DFT results

N<sub>2</sub>ScY in P-4m2, with the lattice vectors of YGaN<sub>2</sub> by PET-OMat-S+D3(BJ) (machine-learned potential) → elastic constant C44 47.31 GPa, Poisson's ratio (Hill average) 0.444, longitudinal speed of sound in a polycrystal 6.492 km/s, transverse speed of sound in a polycrystal 2.058 km/s, elastic Debye temperature 285.4 K
HgF2 in Fm-3m, at 1.5 GPa by PBE → volume 14.7 Å³/atom; vs measured: HgF2 (Fm-3m) at ambient pressure: volume 14.17 Å³/atom (diffraction)